DFT results

orthorhombic perovskite potassium metaniobate
functional: AM05
atomic volume: 13 Å³ per atom
experiment: volume = 12.94 Å³/atom (diffraction)

In4AlN3As2 in Cm
functional: PBEsol
atomic volume: 18 Å³ per atom

Ni3Fe in I4/mmm
functional: PET-OMat-S (machine-learned potential)
elastic modulus C$_{44}$: 134.1 GPa
ν (Hill average): 0.265
aggregate compressional wave velocity V$_P$: 5.801 km/s
transverse sound velocity v$_t$ of the polycrystalline aggregate: 3.282 km/s
Θ$_D$ (elastic): 488.9 K
experiment: Ni3Fe (phase not stated): Debye temperature = 400 K (calorimetric, approximate value, specific heat)

rhombohedral F6 K1 U1 in R-3, rhombohedral
functional: PBEsol
remark: without LO-TO splitting
ω$_{max}$(Γ): 594 1/cm

C2H12Ga2N2 in P21/c
functional: HSE06+D3
atomic volume: 10 Å³ per atom

rhombohedral Au2 Ir1 Sc4 Zn1 in R-3m, rhombohedral
functional: r²SCAN+SOC
remark: doubtful: it includes the strain energy of another functional's geometry
E$_f$: -0.8 eV atom⁻¹

Sc3TiN2 in P63/mmc, at 6 GPa
functional: HSE06
calculated band gap: 0.0 eV

monoclinic Co1 Pt4 Si3 in C2/m, monoclinic
functional: PBEsol
N(E) within ~0.2 eV of E$_F$: 0.484 states/eV per atom

rhombohedral Ni2 Rh3 in R-3m, rhombohedral
functional: MACE-MPA-0 (machine-learned potential)
atomic volume: 13 Å³ per atom

tetragonal Nb1 O5 V1 in P4/nmm, tetragonal
functional: GW (G0W0 from r²SCAN)
calculated min. direct gap: 3.221 eV

tetragonal Bi1 Ni1 Pd6 in P4/mmm, tetragonal, +2% uniaxial strain along [001]
functional: PBEsol
mean transverse normal strain: -0.841 %

CaMn2O5 in Pmmn, +3% uniaxial strain along [001], other dimensions held
functional: PBEsol
largest local spin magnetic moment μ$_{spin}$: 2.134 μB
energy difference ΔE with respect to the unstrained lattice: 1.423 meV atom⁻¹
applied uniaxial stress (σ > 0 for tension): 1.366 GPa

cubic Mn2 Sc1 in Fd-3m, cubic
functional: PBEsol
theoretical density: 6.402 g/cc
average nearest-neighbor distance ⟨d$_{NN}$⟩: 2.561 Å
unit-cell edge length a: 6.849 Å
average Sc-site bond length (16 nearest neighbors): 2.871 Å

trigonal S2 Sn3 Te4 in P3m1, trigonal
functional: MACE-MPA-0 (machine-learned potential)
remark: doubtful: it includes the strain energy of another functional's geometry
E$_f$: -0.2 eV atom⁻¹

Mg4S2SeTe in P3m1
functional: PET-MAD-S 1.6 (machine-learned potential)
modulus of rigidity (Hill average): 18.11 GPa
modulus of elasticity (Hill average): 48.26 GPa
elastic modulus C$_{11}$: 74.34 GPa
elastic modulus C$_{12}$: 37.34 GPa
elastic modulus C$_{13}$: 33.72 GPa
elastic modulus C$_{33}$: 74.48 GPa

rhombohedral Bi1 Cu1 S1 Si1 in R3m, rhombohedral
functional: PBEsol
median energy of optical excitations: 2.855 eV

cubic Li1 Nb1 Pb1 Ru1 in F-43m, cubic
functional: HSE06
calculated min. direct gap: 1.663 eV
harmonic mean of the directional hole effective masses: 0.547 m_e

tetragonal ordered Hf$_{0.5}$Ti$_{0.5}$Zr$_2$Si$_2$ in P4/m, tetragonal
functional: HSE03
atomic volume: 18 Å³ per atom

Ga7AlTe2Se6 in P3m1
functional: PET-MAD-S 1.6+D3(BJ) (machine-learned potential)
atomic volume: 26 Å³ per atom

rhombohedral Mn1 Nb1 O3 in R-3c, rhombohedral
functional: PBEsol
N(E) within ~0.2 eV of E$_F$: 0.357 states/eV per atom
spin polarization near the Fermi level: -54.79 %
largest local spin magnetic moment μ$_{spin}$: 4.118 μB

tetragonal ordered BaZr$_{0.75}$Ti$_{0.25}$O$_3$ in P4/mmm, tetragonal, at 6 GPa
functional: r²SCAN
electron effective mass m*: 0.76 m_e

cubic Ir1 Ni7 in Fm-3m, cubic
functional: PBEsol
bulk modulus B$_0$: 242 GPa

orthorhombic Ag2 Br2 Cl2 Mg1 in Cmmm, orthorhombic
functional: vdW-DF2
calculated band gap: 1.2 eV

In2Ga3P5 in Cm
functional: PET-OMat-S (machine-learned potential)
modulus of rigidity (Hill average): 39.94 GPa
modulus of elasticity (Hill average): 100.1 GPa
ν (Hill average): 0.253
H$_V$ (empirical estimate): 6.031 GPa
aggregate compressional wave velocity V$_P$: 5.304 km/s
transverse sound velocity v$_t$ of the polycrystalline aggregate: 3.050 km/s